* InSc2N3 [Immm], uniaxial strain ε = -2.4% along [100]: hybrid DFT (HSE06) calculated band-gap energy 2.17 eV
* Mg5CdSe6 [P3m1]: DFT (PBEsol) theoretical density 3.696 g/cm³, mean nearest-neighbour distance 2.578 Å, a 4.236 Å, cell parameter along the c axis 20.47 Å, average Mg-site bond length (4 nearest neighbors) 2.574 Å
* D019 Al3Y, biaxially strained by -3.6% in the (0001) plane: DFT (PBEsol) a 6.006 Å, cell parameter along the c axis 4.718 Å, theoretical density 3.827 g/cm³, mean nearest-neighbour distance 2.811 Å, smallest first-neighbour distance of aluminum 2.746 Å, longest Al bond length in the first coordination shell 3.261 Å; vs expt.: unstrained Al3Y (hexagonal, high-temperature): density = 3.6 g/cm³; unstrained Al3Y (Ni3Sn type, P63/mmc): a = 6.276, c = 4.582 Å (single crystal, X-ray diffraction)
* ordered Ge0.5Si2.5N4 [I-4]: DFT (PBEsol) (remark: doubtful: it includes the strain energy of another functional's geometry) heat of formation -0.92 eV per atom
* Al2SbBr [Cm]: PBE+D3(BJ) (remark: without LO-TO splitting) maximum zone-center phonon frequency (no LO-TO splitting) 383 cm^-1
* γ-Si3N4 [Fd-3m]: DFT (r2SCAN) (remark: doubtful: it includes the strain energy of another functional's geometry) total energy with respect to the P63/m structure 169.1 meV atom⁻¹
* MnNaK2F6 [I4/mmm], biaxially strained by -2.4% in the (001) plane: MACE-MPA-0 (machine-learned potential) E_strain 5.144 meV atom⁻¹, ⟨σ_∥⟩ (tension positive) -2.335 GPa
* GaCoCr2 [Fm-3m], 3 GPa: DFT (PBE) (remark: doubtful) spin polarization around the Fermi energy 67.41 %
* ordered GaAs0.8Sb0.2 [R3m], uniaxial strain ε = +2.4% along [0001]: DFT (PBEsol) atomic volume 24.2 Å^3/atom
* TiMnO2Br2 [Pmm2]: vdW-DF-cx net magnetization 0.00 μB/atom
* GeSi3O8 [P2/m], -2.4% uniaxial strain along [100]: HSE06@PBE calculated band-gap energy 6.05 eV
* zinc-blende GeC, uniaxial strain ε = +3.6% along [111]: DFT (r2SCAN) calculated minimum direct band gap 3.197 eV
* Pt4MoW6Nb [Pm], biaxially strained by +2% in the (010) plane: DFT (PBEsol) mean density of states in a window of roughly ±0.4 eV centred on E_F 0.713 states/eV per atom, E_strain 18.57 meV atom⁻¹, ⟨σ_∥⟩ (tension positive) 9.194 GPa
* BiAlO3 [R3m]: PET-OMat-S (machine-learned potential) atomic volume 11.5 Å^3/atom
* TaNb2VO10 [Pm], -0.75% biaxial strain in the (001) plane: PET-OMat-S+D3(BJ) (machine-learned potential) atomic volume 13.7 Å^3/atom
* Mg2YCAs [P4mm]: DFT (PBEsol) (remark: doubtful: it relaxed to a cell whose proportions differ from the given one's by over 8%) C33 92.09 GPa, C44 62.43 GPa, Poisson's ratio (Hill) 0.201, longitudinal wave speed c_L in a polycrystal 6.175 km s⁻¹, transverse elastic wave velocity in the polycrystal 3.780 km s⁻¹, elastic Debye temperature θ_D 474.3 K
* BiTe [Fm-3m], biaxially strained by +1% in the (110) plane: DFT (LDA) (remark: without LO-TO splitting) maximum zone-center phonon frequency (no LO-TO splitting) 108 cm^-1; vs expt.: BiTe (P-3m1): highest zone-centre phonon = 128 cm⁻¹ (film, Raman at room temperature)
* ordered In0.25Ga0.25Al0.5P [Pm], uniaxial strain ε = +0.75% along [010]: DFT (r2SCAN) a 6.456 Å, unit-cell edge length b 3.954 Å, cell parameter along the c axis 13.60 Å, theoretical density 3.467 g/cm³, mean nearest-neighbour distance 2.384 Å, smallest first-neighbour distance of phosphorus 2.352 Å
* beta-GaSe [P6_3/mmc]: HSE06@PBE calculated minimum direct band gap 1.593 eV; vs expt.: smallest direct gap = 1.97 eV (powder, diffuse reflectance)
* ordered Zn0.5Cd0.5S0.25Se0.25Te0.5 [Pmm2]: DFT (PBE) calculated band-gap energy 0.44 eV
* PdSi [P2_13]: DFT (PBEsol) atomic volume 14.1 Å^3/atom; vs expt.: PdSi (Pnma): volume = 14.65 Å³/atom (diffraction)
* ZnCs3Br5 [I4/mcm]: DFT (PBEsol) calculated band-gap energy 3.71 eV
* AuCu3-type In3Sc, uniaxial strain ε = -2.4% along [111]: PET-OMat-S (machine-learned potential) atomic volume 23.3 Å^3/atom; vs expt.: unstrained In3Sc (Pm-3m): volume = 22.18 Å³/atom (diffraction)
* ZnMg2O3 [I4/mmm], sheared by +1.5% between the [001] and [110] axes: DFT (PBEsol) mean nearest-neighbour distance 2.105 Å, smallest first-neighbour distance of zinc 2.119 Å, longest Zn bond length in the first coordination shell 2.132 Å